DFT results

With GGA-PBEsol, we obtain for Cu₂SSe (space group No. 156) (-3% biaxial strain parallel to (100), zero out-of-plane strain) a mean NN distance of 2.252 Å, a minimum first-shell distance around Cu of 2.219 Å and a distance from copper to the furthest atom in its first coordination sphere of 2.733 Å.

With MACE-MPA-0 (machine-learned potential), we obtain for Cd5SeTe4 (space group R3m) (remark: without LO-TO splitting) a highest phonon wavenumber at q = 0 (without LO–TO splitting) of 173 1/cm.

With GGA-PBEsol, we obtain for InGa₂P₂As (space group No. 156) a lattice parameter along the a axis of 3.998 Å, a c of 9.823 Å, a ρ of 4.775 g/cm3 and a mean NN distance of 2.412 Å.

Calculations on LiInS₂ (space group No. 156) with DFT-LDA yield an E_f of -1.0 eV per atom.

With r²SCAN, we obtain for In8P3As5 (space group Pm) (-1% biaxial strain in the (001) plane) a lattice parameter along the a axis of 7.310 Å, a lattice parameter b of 4.223 Å, a c of 14.22 Å, a ρ of 5.321 g/cm3, a mean NN distance of 2.579 Å and a minimum first-shell distance around As of 2.606 Å.

Calculations on K₂SiF₆ (space group No. 225) ((111) plane strained biaxially by +0.5%) with GLLB-SC yield a calculated E_g (direct) of 14.03 eV. Measurements on unstrained K2SiF6 (Fm-3m) find an optical gap of 9.6 eV (powder, 7.3 K, exciton peak in synchrotron VUV luminescence excitation spectrum).

With GGA-PBE, we obtain for TaNbBi₂ (space group No. 8) a cell volume per atom of 24 Å^3/atom.

With DFT-LDA, we obtain for CaCd2AsBi (space group P3m1) an E_f of -0.5 eV per atom.

Calculations on a sheet of ScSbSeTe2 with GGA-PBE yield an E_f of -0.7 eV per atom.

With GGA-PBEsol, we obtain for Ta₅VC₆ (space group No. 164) (uniaxial strain ε = +3% along [112̄0]) a near-Fermi-level density of states (DOS, window half-width ≈ 0.4 eV) of 0.378 states/eV per atom.

Calculations on ScPb2NbO6 (space group Amm2) with MACE-MPA-0 (machine-learned potential) (remark: without LO-TO splitting) yield a highest phonon wavenumber at q = 0 (without LO–TO splitting) of 696 1/cm.

With GGA-PBEsol, we obtain for Rb5CuSe3 (space group P-62m) an electron effective mass of 0.22 m₀.

Calculations on Fe2Co4InAl (space group R-3m) with DFT-LDA yield a magnetic moment per atom of 1.3 μB per atom.

With GGA-PBE, we obtain for Zr₂NCl (space group No. 187) a cell volume per atom of 15 Å^3/atom.

With GGA-PBE, we obtain for MnFe₂Pt (space group No. 25) ([010] axis strained by +3%, remaining dimensions unchanged) a mean NN distance of 2.566 Å, a minimum first-shell distance around Fe of 2.502 Å and a distance from iron to the furthest atom in its first coordination sphere of 3.090 Å.

With GGA-PBE, we obtain for Fe₄P (space group No. 221) a near-Fermi-level density of states (DOS, window half-width ≈ 0.2 eV) of 0.971 states/eV per atom, a spin polarization near the Fermi level of -67.62 % and a largest local spin magnetic moment μ_spin of 3.209 μB.

With GFN1-xTB (tight binding), we obtain for wurtzite BeSe a cell volume per atom of 17 Å^3/atom.

Calculations on a sheet of Pt2SSe3 with r²SCAN (remark: doubtful) yield an EA of 4.7 eV.

With DFT-LDA, we obtain for HfOHCl (space group No. 25) (remark: doubtful: it includes the strain energy of another functional's geometry) an E_f of -1.4 eV per atom.

Calculations on Au5PdSn6 (space group P-3m1) with GGA-PBE yield a near-Fermi-level density of states (DOS, window half-width ≈ 0.4 eV) of 0.382 states/eV per atom.

With PET-OMat-S (machine-learned potential), we obtain for ZrCS (space group C2/m) (+2% biaxial strain in the (001) plane) a cell volume per atom of 15 Å^3/atom.

Calculations on NiAs-type PtBi (space group P63/mmc) (at 4.5 GPa) with GGA-PBEsol yield a near-Fermi-level density of states (DOS, window half-width ≈ 0.2 eV) of 0.447 states/eV per atom and an average band velocity magnitude at E_F of 9.119 10⁵ m/s.

With WC, we obtain for ScInN₂ (space group No. 156) (remark: doubtful) a hole effective mass (harmonic mean over directions) of 0.582 m₀.

With GGA-PBEsol, we obtain for InGaAlP3 (space group P3m1) (+2% biaxial strain in the (0001) plane, other dimensions held) an electron effective mass of 0.11 m₀.

With MACE-MPA-0 (machine-learned potential), we obtain for NaYO₂ (space group No. 141) (fixed NaLuO₂ cell) (remark: without LO-TO splitting) a highest phonon wavenumber at q = 0 (without LO–TO splitting) of 429 1/cm.

With GGA-PBE, we obtain for zinc-blende AlP (space group F-43m) a calculated E_g (direct) of 3.093 eV. When it is measured, the smallest direct gap is 3.6 eV (298 K).

With GGA-PBE, we obtain for Mn₂Fe₅Co (space group No. 38) a near-Fermi-level density of states (DOS, window half-width ≈ 0.2 eV) of 1.115 states/eV per atom, a spin polarization near the Fermi level of 36.53 % and a largest local spin magnetic moment μ_spin of 2.182 μB.

With AM05, we obtain for Ca₂AuN (space group No. 225) (at 2.5 GPa) (remark: doubtful: the gap is so narrow that the bands may be inverted) an electron effective mass of 0.14 m₀.

Calculations on Mg2TiGeO6 (space group R3) with rigid-ion Morse (force field) yield a compression modulus of 176 GPa.

With LAK, we obtain for FePtPd (space group No. 44) a near-Fermi-level density of states (DOS, window half-width ≈ 0.2 eV) of 0.497 states/eV per atom, an average band velocity magnitude at E_F of 5.289 10⁵ m/s, a spin polarization near the Fermi level of -52.67 % and a largest local spin magnetic moment μ_spin of 3.426 μB.

Calculations on Co3PdSi4 (space group R3) with GGA-PBEsol yield a lattice parameter along the a axis of 6.338 Å, a c of 7.893 Å, a ρ of 7.175 g/cm3 and a mean NN distance of 2.338 Å.

With rSCAN, we obtain for AuPdIn₈ (space group No. 21) (remark: doubtful: it includes the strain energy of another functional's geometry) an E_f of -0.2 eV per atom.